First-principles data

We ran vdW-DF-C09 on rhombohedral FeBi$_{2}$TiO$_{6}$ (space group R$\bar{3}$) and found that its magnetic moment is 0.40 μB/atom.
When orthorhombic Ta$_{2}$O$_{5}$ (space group Cmmm) (sheared by +1.8% between the [001] and [100] axes) is calculated with DSH, the calculated E$_{gap}$ is 4.68 eV. Experimentally, unstrained Ta2O5 (phase not stated) has a band gap of 4.0 eV (approximate).
We ran r²SCAN+D3(BJ) on triclinic C$_{6}$H$_{6}$BIO$_{2}$ (space group P$\bar{1}$) (at p = 1 GPa) and found that its hole eff. mass (directional harmonic avg.) is 2.755 m_0.
We ran PBEsol on monoclinic Tl$_{3}$Ag$_{5}$ (space group C2/m) (remark: doubtful: the cells may differ in a second way, such as a distortion that only some of them made, so their differences needn't come from the stated change) and found that its average DOS within approximately ±0.2 eV of the Fermi level is 0.269 states/eV per atom.
When CsFeI3 (space group P63/mmc) (spins ferromagnetic) is calculated with r²SCAN, the volume is 40.0 Å³/atom.
When orthorhombic Ni$_{2}$CoFe$_{4}$ (space group Fmm2) (under biaxial strain of +3% in the (001) plane) is calculated with HSE06, the average DOS within approximately ±0.2 eV of the Fermi level is 0.398 states/eV per atom, the spin polarization near E$_{F}$ is -41.54 % and the maximum local spin moment is 3.096 Bohr magnetons.
When orthorhombic Al$_{3}$Cu$_{2}$PtCo$_{2}$ (space group Pmm2) is calculated with r²SCAN (remark: doubtful: it includes the strain energy of another functional's geometry), the formation enthalpy is -0.35 eV/atom.
When PtHg4Cu3 (space group Pmmm) is calculated with PBEsol, the compression modulus is 132 GPa.
When hexagonal Bi$_{2}$FeNb$_{6}$ (space group P$\bar{6}$2m) is calculated with r²SCAN+rVV10, the formation enthalpy is 0.12 eV/atom.
When tetragonal AlCuCoRu (space group P4mm) is calculated with r²SCAN, the formation enthalpy is -0.09 eV/atom.
When tetragonal MgPb$_{2}$Si$_{2}$O$_{7}$ (space group P$\bar{4}$2$_{1}$m) is calculated with SevenNet-0 (machine-learned potential), the G$_{H}$ is 30.54 GPa, the Hill-averaged Young's modulus is 79.19 GPa, the elastic stiffness c11 is 107.9 GPa, the elastic stiffness c12 is 51.92 GPa, the elastic stiffness c13 is 38.92 GPa and the elastic stiffness c33 is 109.0 GPa.
When rhombohedral Zn$_{7}$Se$_{5}$Te$_{2}$ (space group R3m) is calculated with MACE-MPA-0 (machine-learned potential), the compression modulus is 51 GPa.
When α-Ti (space group P63/mmc) (+1% biaxial strain in the (11-20) plane) is calculated with r²SCAN, the out-of-plane strain normal to (11$\bar{2}$0) is -0.814 %.
When rhombohedral GaTlF$_{6}$ (space group R$\bar{3}$) is calculated with TASK, the average electron effective mass is 0.69 m_0.
We ran MACE-MPA-0 (machine-learned potential) on monoclinic Rh$_{2}$Cr (space group Cm) and found that its minimum optical phonon frequency ω$_{min}$ at the Γ point (imaginary modes negative) is 87.18 cm⁻¹.
We ran vdW-DF2 on cubic ReCrPb$_{2}$O$_{6}$ (space group Fm$\bar{3}$m) (remark: doubtful) and found that its average DOS within approximately ±0.2 eV of the Fermi level is 0.249 states/eV per atom, its spin polarization near E$_{F}$ is -99.64 % and its maximum local spin moment is 2.346 Bohr magnetons.
When tetragonal Au$_{3}$Mo (space group I4/mmm) is calculated with EAM (force field) (remark: doubtful: it relaxed to a cell whose proportions differ from the given one's by over 8%), the compression modulus is 155 GPa.
When tetragonal Al$_{2}$In$_{2}$PSb$_{3}$ (space group P4mm) is calculated with PBEsol, the mass density is 5.819 g/cc, the mean nearest-neighbour distance is 2.692 Å, the a-axis length is 4.037 Å, the unit-cell parameter c is 11.90 Å and the d$_{avg}$ (Al site to first-shell neighbours) is 2.802 Å.
When trigonal CdPb$_{5}$Se$_{3}$Te$_{3}$ (space group P3m1) (under biaxial strain of -1.5% in the (11$\bar{2}$0) plane) is calculated with HLE17, the calculated direct gap E$_{g}$,dir is 1.181 eV.
We ran HSE06 on BaCa3S4 (space group Cmmm) and found that its calculated E$_{gap}$ is 3.21 eV.
When LuMn6Se8 (space group Fm-3m) (-1% uniaxial strain along [111]) is calculated with HSE06 (remark: not the ground state), the average DOS within approximately ±0.4 eV of the Fermi level is 0.134 states/eV per atom, the spin polarization near E$_{F}$ is 86.27 % and the maximum local spin moment is 4.454 Bohr magnetons.
When tetragonal FeMo$_{2}$B$_{2}$ (space group P4/mbm) (under biaxial strain of +2.4% in the (110) plane) is calculated with r²SCAN+rVV10, the volume is 10.8 Å³/atom. As measured, unstrained FeMo2B2 (P4/mbm) has a volume of 10.60 Å³/atom (diffraction).
We ran MACE-MPA-0 (machine-learned potential) on hexagonal LiS (space group P6$_{3}$/mmc) and found that its G$_{H}$ is 16.83 GPa, its Hill-averaged Young's modulus is 43.27 GPa, its elastic stiffness c11 is 58.58 GPa, its elastic stiffness c12 is 29.85 GPa, its elastic stiffness c13 is 7.10 GPa and its elastic stiffness c33 is 98.54 GPa.
We ran HSE06 on monoclinic Au$_{4}$Y$_{4}$SiGe$_{3}$ (space group Cm) (under biaxial strain of -2.4% in the (010) plane) and found that its average DOS within approximately ±0.4 eV of the Fermi level is 0.210 states/eV per atom, its energy relative to the unstrained structure is 13.05 meV atom⁻¹ and its average in-plane stress (σ$_{xx}$ + σ$_{yy}$)/2 (tensile > 0) is -4.418 GPa.